Calculated properties

HSE06@PBE predicts that B₃AlN₄ (space group P3m1, trigonal) has a computed bandgap energy of 5.0 eV. Measurements on the (001) surface of Fe (Im-3m) find a work function of 4.67 eV ((001) face). DFT (PBEsol) predicts that the (001) surface of bcc Fe (space group Im-3m) (8.5 Å film) has a work function Φ of 4.1 eV. r2SCAN meta-GGA gives Ti₂Zr(112̄0) surface (space group P6̄m2, hexagonal) (film 7.0 angstroms in thickness) a DOS within ~0.2 eV of EF of 1.761 states/eV per atom. r2SCAN meta-GGA predicts that Ag₅Au₃ (space group P6̄m2, hexagonal) has a DOS within ~0.4 eV of EF of 0.285 states/eV per atom. optB86b-vdW gives a neutral Vac_Mg center (site 2 of 2) in Zn₂MgO₃ (space group P3m1, trigonal) (36-atom supercell) (remark: doubtful: the moment doesn't fit the electron count, so bands are partly filled on this k-mesh) a total spin magnetic moment of the cell of 1.753 μ_B and a maximum local spin moment of 0.280 μ_B. DFT (PBE) predicts that TaTiGe₂Si₂(100) surface (space group C2, monoclinic) (film 4.3 angstroms in thickness) has a surface energy σ of 1.3 J m-2. r2SCAN meta-GGA gives ZnBiHf(110) surface (space group P4/mmm, tetragonal) (film 6.8 angstroms in thickness) (remark: doubtful: it includes the strain energy of another functional's geometry) a surface energy σ of 0.6 J m-2. DFT (PBE) predicts that ordered Mg₀.₅Zn₀.₅O(010) surface (space group Cmmm, orthorhombic) (film 7.9 angstroms in thickness) has a work function Φ of 5.1 eV. DFT (PBE) gives a neutral Pt interstitial in SrPtSi (space group P213) (24-atom cell) a largest atomic shift in the host crystal of 0.632 angstrom. r2SCAN+D3(BJ) predicts that a sheet of delta-GaSe (space group P63mc) (1 layer) has a formation energy of -0.6 eV per atom. r2SCAN meta-GGA gives a neutral Te vacancy (site 1 of 3) in Cd2Zn4S3Te3 (space group Cm) (36-atom cell, from the pure elements) a formation energy E_f of 2.8 eV. r2SCAN meta-GGA gives ScGaBiAlO6 (space group R3) a hole effective mass (harmonic mean over directions) of 1.669 m₀ and a highest Γ-point phonon frequency of the simulation cell of 709.0 cm-1. DFT (PBE) predicts that CsCNO (space group Pnma, orthorhombic) has a computed direct gap Eg,dir of 4.567 eV. DFT (PBE) predicts that MoPAs(010) surface (space group Cmc2₁, orthorhombic) (film 17.3 angstroms in thickness) has a DOS within ~0.2 eV of EF of 0.304 states/eV per atom. PBE+D3(BJ) predicts that HfVS4 (space group C2/m) has a DOS within ~0.2 eV of EF of 0.473 states/eV per atom, an electron spin polarization in an energy window around EF of 83.59 % and a maximum local spin moment of 0.930 μ_B. DFT (PBE) gives a Sb_Ta center in NbTaHf₂N₄ (space group P3m1, trigonal) (site fraction 1/4) a DOS within ~0.4 eV of EF of 0.260 states/eV per atom. WC gives Pt₂LaGeSi (space group P4/nmm, tetragonal) (remark: doubtful: it includes the strain energy of another functional's geometry) a formation energy of -1.1 eV per atom. DFT (PBE) predicts that the (100) surface of La4N3H3 (space group P2/m) (18.0 Å film) has an E_vac − E_VBM of 3.5 eV. PET-MAD-S 1.6+D3(BJ) (machine-learned potential) predicts that ordered InP₀.₇₅As₀.₂₅ (space group I2₁2₁2₁, orthorhombic) has a polycrystalline shear modulus in the Voigt-Reuss-Hill approximation of 28.21 GPa and a Young's modulus (Voigt–Reuss–Hill average) of 73.83 GPa. DFT (PBE) gives TiNb₂HfO₈ (space group Cmm2, orthorhombic) a unit-cell edge length a of 6.797 angstrom, a b-axis lattice constant of 6.805 angstrom, a c lattice constant of 6.200 angstrom, a crystal density of 6.256 g/cm3, an average nearest-neighbor distance of 2.031 angstrom and an average distance d_avg from Nb to the 6 nearest atoms of 2.037 angstrom. DFT (PBE) predicts that Sc₃Y₂N₅(100) surface (space group C2/m, monoclinic) (film 19.1 angstroms in thickness) has an average nearest-neighbor distance of 2.185 angstrom, a distance between the top and bottom atomic planes of the slab of 17.75 angstrom and a smallest interatomic separation of 1.964 angstrom. PET-MAD-S 1.6 (machine-learned potential) gives a neutral As_Al center (site 1 of 4) in ordered AlP₀.₇₅As₀.₂₅ (space group Cm, monoclinic) (48-atom supercell, elemental reference states) a formation energy E_f of 2.7 eV. PBE+D3(BJ) gives a freestanding sheet of GaS (space group P6₃mc, hexagonal) (2 monolayers) an energy of cleavage of 0.3 J m-2. MACE-MPA-0 (machine-learned potential) predicts that Li2ClF (space group P4/mmm) has a V/N of 13 A^3/atom. DFT (PBE) predicts that a neutral Vac_Te center (next to 1 Bi and 2 Sb) in BiSb₃Se₃Te₃ (space group P1, triclinic) (30-atom supercell) has a mean outward NN displacement Δr around the defect of -0.065 angstrom and a largest atomic shift in the host crystal of 0.228 angstrom. DFT (PBEsol) gives In2AlGaP2As2 (space group C2) a V/N of 24 A^3/atom. r2SCAN+D3(BJ) gives a freestanding sheet of ordered AlTe₀.₅Se₀.₅ (space group R3m, rhombohedral) (3 monolayers) (remark: doubtful) an electron affinity χ of 4.1 eV. HSE03 gives Cu₇NaO₄ (space group C2/m, monoclinic) a computed maximum gap around the Fermi energy of 2.095 eV and a computed E_LUMO − E_HOMO of 2.095 eV. DFT (PBEsol) predicts that a Pb_Sb center (site 2 of 2) in a sheet of Bi₂Sb₂SeSTe₄ (site fraction 1/4) (remark: doubtful: it includes the strain energy of another functional's geometry) has a substitution energy E_sub of 0.2 eV. DFT (PBEsol) predicts that AlTiO₃(112̄0) surface (space group R3c, rhombohedral) (film 5.0 angstroms in thickness) has a total magnetic moment per atom of 0.2 μB/atom. DFT-LDA predicts that Al (space group Fm-3m) has a DOS within ~0.2 eV of EF of 0.385 states/eV per atom and an average Fermi velocity of 15.06 10⁵ m/s. As measured, H2NiO2 (P-3m1) has an optical gap of 3.7 eV (approximate, p-type, discharged electrode material, optical absorption). r2SCAN+rVV10 predicts that H2NiO2 (space group P-3m1) has a computed bandgap energy of 2.5 eV.